Simulation summary

MACE-MPA-0 (machine-learned potential) gives WTiHfC<sub>2</sub> (space group #160) (remark: without LO-TO splitting) a maximum zone-center phonon frequency (no LO-TO splitting) of 604 cm^-1.
When CaO (Fm-3m) at ambient pressure is measured, the highest zone-centre phonon is 311 cm⁻¹. GGA-PBEsol gives rock-salt CaO (space group Fm-3m) (at 10 GPa) (remark: without LO-TO splitting) a maximum zone-center phonon frequency (no LO-TO splitting) of 327 cm^-1.
GGA-PBEsol predicts that B<sub>2</sub>AlP<sub>2</sub>Sb (space group #156) (remark: without LO-TO splitting) has a maximum zone-center phonon frequency (no LO-TO splitting) of 707 cm^-1.
GGA-PBEsol gives NbTa<sub>2</sub>N<sub>3</sub> (space group #155) (biaxially strained by +3.6% in the (0001) plane) (remark: without LO-TO splitting) a maximum zone-center phonon frequency (no LO-TO splitting) of 535 cm^-1.
GGA-PBEsol gives Ga<sub>2</sub>AsN (space group #115) (remark: without LO-TO splitting) a maximum zone-center phonon frequency (no LO-TO splitting) of 455 cm^-1.
revPBE predicts that L10 titanium aluminide (under biaxial strain of +3% in the (001) plane, other dimensions fixed) (remark: without LO-TO splitting) has a maximum zone-center phonon frequency (no LO-TO splitting) of 267 cm^-1.
PET-OMAD-S (machine-learned potential) gives chalcopyrite CuGaTe2 (space group I-42d) (remark: without LO-TO splitting) a maximum zone-center phonon frequency (no LO-TO splitting) of 202 cm^-1.
PET-OMAD-S (machine-learned potential) predicts that CuYAs<sub>2</sub> (space group #129) (remark: without LO-TO splitting) has a maximum zone-center phonon frequency (no LO-TO splitting) of 217 cm^-1.
When BP (zinc blende, F-43m) at ambient pressure is measured, the highest zone-centre phonon is 794 cm⁻¹ (300 K, Raman scattering). PET-OMAD-S (machine-learned potential) gives zinc blende boron phosphide (space group #216) (external pressure of 20 GPa) (remark: without LO-TO splitting) a maximum zone-center phonon frequency (no LO-TO splitting) of 886 cm^-1.
Experimentally, ZnCO3 (R-3c) has a highest zone-centre phonon of 1408 cm⁻¹ (powder, Raman). GGA-PBEsol gives calcite-type zinc carbonate (remark: without LO-TO splitting) a maximum zone-center phonon frequency (no LO-TO splitting) of 1404 cm^-1.
PET-OMat-S (machine-learned potential) gives TiTa<sub>3</sub>C<sub>2</sub> (space group #156) (remark: without LO-TO splitting) a maximum zone-center phonon frequency (no LO-TO splitting) of 629 cm^-1.
PET-OMAD-S (machine-learned potential) predicts that Cu<sub>5</sub>Ca (space group #191) (remark: without LO-TO splitting) has a maximum zone-center phonon frequency (no LO-TO splitting) of 260 cm^-1.
GGA-PBEsol predicts that GaAlSb2 (space group R-3m) (remark: without LO-TO splitting) has a maximum zone-center phonon frequency (no LO-TO splitting) of 214 cm^-1.
Experimentally, Li2O (Fm-3m) has a highest zone-centre phonon of 520 cm⁻¹ (antifluorite, powder, Raman spectroscopy). GGA-PBEsol predicts that lithium oxide (space group #225) (remark: without LO-TO splitting) has a maximum zone-center phonon frequency (no LO-TO splitting) of 538 cm^-1.
r²SCAN predicts that MoRuTi<sub>2</sub> (space group #123) (remark: without LO-TO splitting) has a maximum zone-center phonon frequency (no LO-TO splitting) of 331 cm^-1.
SevenNet-l3i5 (machine-learned potential) predicts that NaPCO (space group #160) (remark: without LO-TO splitting) has a maximum zone-center phonon frequency (no LO-TO splitting) of 1766 cm^-1.
When unstrained ZnSe (zincblende, F-43m) is measured, the highest zone-centre phonon is 207 cm⁻¹ (Raman scattering). GGA-PBE predicts that cubic zinc selenide (biaxially strained by +2% in the (111) plane) (remark: without LO-TO splitting) has a maximum zone-center phonon frequency (no LO-TO splitting) of 191 cm^-1.
GGA-PBEsol gives pyrite-type RhSe2 (space group Pa-3) (remark: without LO-TO splitting) a maximum zone-center phonon frequency (no LO-TO splitting) of 236 cm^-1.
GGA-PBE gives yttrium monoselenide (space group #225) (at the lattice parameters of YS) (remark: without LO-TO splitting) a maximum zone-center phonon frequency (no LO-TO splitting) of 253 cm^-1.
PET-OMAD-S (machine-learned potential) predicts that HfMoSi (space group P3m1) (remark: without LO-TO splitting) has a maximum zone-center phonon frequency (no LO-TO splitting) of 424 cm^-1.
r²SCAN predicts that Ag<sub>3</sub>LaB<sub>2</sub> (space group #191) (remark: without LO-TO splitting) has a maximum zone-center phonon frequency (no LO-TO splitting) of 410 cm^-1.
GGA-PBEsol gives Zn<sub>2</sub>SeTe (space group #115) (uniaxial [001] strain of +1%) (remark: without LO-TO splitting) a maximum zone-center phonon frequency (no LO-TO splitting) of 196 cm^-1.
r²SCAN predicts that In<sub>2</sub>Na (space group #194) (remark: without LO-TO splitting) has a maximum zone-center phonon frequency (no LO-TO splitting) of 159 cm^-1.
GGA-PBEsol gives CaZn2P2 (space group P-3m1) (remark: without LO-TO splitting) a maximum zone-center phonon frequency (no LO-TO splitting) of 298 cm^-1.